Calculated properties

Compound & Symmetry & Case & measured & Theory & Remark & Result \\
\hline
InMoIr$_2$ & P4/mmm, tetragonal & - & - & PET-MAD-S 1.6 (machine-learned potential) & - & volume 15.9 Å3/atom \\
Sr$_2$SH$_2$ & I4/mmm, tetragonal & - & - & PBEsol & - & electron effective mass m* 0.45 m_e \\
AgGaTe$_2$ & I4/mcm, tetragonal & - & - & PBEsol & - & density of electronic states g(E) within roughly 0.2 eV on either side of the Fermi level 0.183 states/eV per atom \\
Ba$_2$GeO$_4$ & Ama2, orthorhombic & - & - & r2SCAN & - & enthalpy of formation -2.69 eV per atom \\
GaAl$_5$N$_5$Sb & P3m1, trigonal & - & - & HSE06 & doubtful: it includes the strain energy of another functional's geometry & enthalpy of formation -1.17 eV per atom \\
L10 PtFe & P4/mmm, tetragonal & (001) plane strained biaxially by +0.8% & PtFe (P4/mmm): ordered moment 2.8 μB (for Fe, by neutron diffraction, on a bulk sample) & r2SCAN+rVV10 & not the ground state & density of electronic states g(E) within roughly 0.4 eV on either side of the Fermi level 0.876 states/eV per atom; largest on-site spin moment 3.330 Bohr magnetons; energy difference ΔE with respect to the unstrained lattice 1.405 meV/atom; direction-averaged in-plane stress σ$_{ip}$ (positive for tension) 2.065 GPa \\
Hg2Cd3Se5 & R3m & - & - & HSE06 & - & theoretical direct band gap 0.665 eV \\
WCr3P6Sb2 & Cm & - & - & SevenNet-l3i5 (machine-learned potential) & without LO-TO splitting & maximum zone-center phonon frequency (no LO-TO splitting) 385 1/cm \\